DFT results

We ran HSE06 on hexagonal Cs3OI (space group P63/mmc) and found that its calculated least direct gap is 2.94 eV.
We ran GW (G₀W₀@r2SCAN) on monoclinic Tl8S3I2 (space group C2/m) and found that its calculated band gap is 1.7 eV.
We ran r2SCAN on tetragonal ThCr2Si2 (space group I4/mmm) and found that its calculated band gap is 0.0 eV.
When YMnGe (Pnma) is measured, the volume is 19.69 Å³/atom (diffraction). We ran r2SCAN on orthorhombic YMnGe (space group Pnma) and found that its volume is 20 Å³/atom.
We ran r2SCAN on SrAl2SiO3N2 (space group P212121) and found that its formation energy is -2.6 eV/atom.
When rhombohedral PtSnSi (space group R-3m) is calculated with r2SCAN+rVV10, the volume is 20 Å³/atom.
We ran r2SCAN+rVV10 on orthorhombic BaCaSi (space group Pnma) and found that its bulk modulus is 34 GPa.
We ran r2SCAN on orthorhombic Ti3Co5 (space group Cmmm) and found that its bulk modulus is 172 GPa.
We ran r2SCAN on tetragonal Sr2CuO2Se (space group P4/mmm) and found that its calculated band gap is 0.4 eV.
We ran r2SCAN on the (112) face of orthorhombic Y2ZnSi3 (space group Imm2) and found that its surface energy is 1.1 J/m2.
We ran r2SCAN on the (102) face of tetragonal Ca5Ni3 (space group I4/mcm) (spin-paired calculation) and found that its surface energy is 0.7 J/m2.
When the (001) face of orthorhombic Ti5Co (space group Cmcm) (spin-paired calculation) is calculated with r2SCAN, the surface energy is 2.1 J/m2.